Computed values

Calculations on Rb2CuCl4 (Cmce, no. 64) with r²SCAN yield a cohesive energy of 3.15 eV per atom. With r2SCAN+D3, we obtain for BiVO2(SeO3)2 (P2_1/c, no. 14) an energy of formation of -1.45 eV/atom. With BEEF-vdW, we obtain for K2O2 (Cmce, no. 64) a volume of 20.3 Å³/atom. In experiments on K2O2 (Cmce), the volume is 19.10 Å³/atom (diffraction). With AM05, we obtain for Ca4GdO(BO3)3 (Cm, no. 8) an elastic constant C33 of 158 GPa, an elastic constant C44 of 29.2 GPa and an elastic constant C66 of 49.3 GPa. With LDA, we obtain for hcp Zn (P6_3/mmc, no. 194) a bulk modulus of 98 GPa. In experiments on it, the bulk modulus is 60 GPa. With revPBE+D3, we obtain for CsCl-type TmCd a longitudinal speed of sound of 3.35 km/s, a transverse speed of sound of 1.81 km/s and a Debye temperature of 202 K. With r²SCAN, we obtain for Eu2O2(SO4) (C2/c) a net moment of 1.33 μB/atom. With r2SCAN+rVV10, we obtain for α-NiS (P6_3/mmc, no. 194) a bulk modulus of 117 GPa. When it is measured, the bulk modulus is 156 GPa (NiAs type, isothermal, powder XRD). With LDA, we obtain for B2 IrAl a volume of 13.1 Å³/atom. With revPBE, we obtain for UAs2 (P4/nmm) a volume of 21.5 Å³/atom. Experimentally, it has a volume of 21.15 Å³/atom (diffraction). With r2SCANh, we obtain for orthorhombic YFeO3 (Pnma) a calculated band gap of 3.07 eV. In experiments on YFeO3 (Pnma), the band gap is 2.6 eV (n-type electrode). Calculations on Cu2MnAl Heusler alloy (Fm-3m) with r2SCAN+D4 yield a net moment of 0.94 μB/atom. In experiments on it, the saturation moment per atom is 0.95 μB (moment per Mn). Calculations on FeAl2O4 (Fd-3m) with optB88-vdW yield a spin moment of Fe of 3.15 μB. With r2SCAN+U, we obtain for α-Mn2SiO4 an elastic constant C33 of 254 GPa, an elastic constant C44 of 53.1 GPa and an elastic constant C66 of 43.0 GPa. Calculations on URu2Si2 (I4/mmm, no. 139) with GGA-PBE yield an energy of formation of -0.67 eV/atom. Calculations on RbTiO(AsO4) (Pna2_1, no. 33) with B3LYP yield a calculated least direct gap of 5.23 eV. With HSE06 with spin-orbit coupling, we obtain for Rb3Sb2Br9 (P-3m1, no. 164) (r2SCAN+rVV10 optimized structure) a calculated band gap of 2.20 eV. When it is measured, the optical gap is 2.48 eV (at an unstated temperature). With r2SCANh, we obtain for TaCl4 (C2/m, no. 12) a calculated band gap of 2.12 eV. Calculations on tetragonal CsAuCl3 perovskite (I4/mmm) with r2SCAN0 yield a lattice constant a of 7.537 Å and a lattice constant c of 10.961 Å. Experimentally, it has a = 7.495, c = 10.88 Å (tetragonal distorted perovskite, powder X-ray diffraction). Calculations on Ga4SnSe7 (Pc, no. 7) with LDA yield an energy of formation of -0.53 eV/atom. With vdW-DF2, we obtain for LaCoGe3 (I4mm, no. 107) an energy of formation of -0.43 eV/atom. Calculations on orthorhombic CaCl2 (Pnnm) with HSE yield a lattice constant a of 6.358 Å and a lattice constant b of 6.473 Å. As measured, CaCl2 (Pnnm) has a = 6.24, c = 4.2 Å (on the paper's own axes). Calculations on zinc-blende CdTe (F-43m) with rev-vdW-DF2 yield an isotropic shear modulus of 12.8 GPa, an isotropic Young's modulus of 34.5 GPa, an isotropic Poisson's ratio of 0.349, an elastic constant C11 of 48.2 GPa, an elastic constant C12 of 33.1 GPa and an elastic constant C13 of 33.1 GPa. Measurements on it find a shear modulus of 14.2 GPa, a Young's modulus of 38.1 GPa (literature aggregate value), a Poisson's ratio of 0.41 (zincblende), a C11 of 56.2 GPa (zinc blende, 77 K) and a C12 of 36.5 GPa (single crystal, 293 K, ultrasonic). Calculations on LaCu2 (P6/mmm, no. 191) with revPBE yield an energy of formation of -0.23 eV/atom.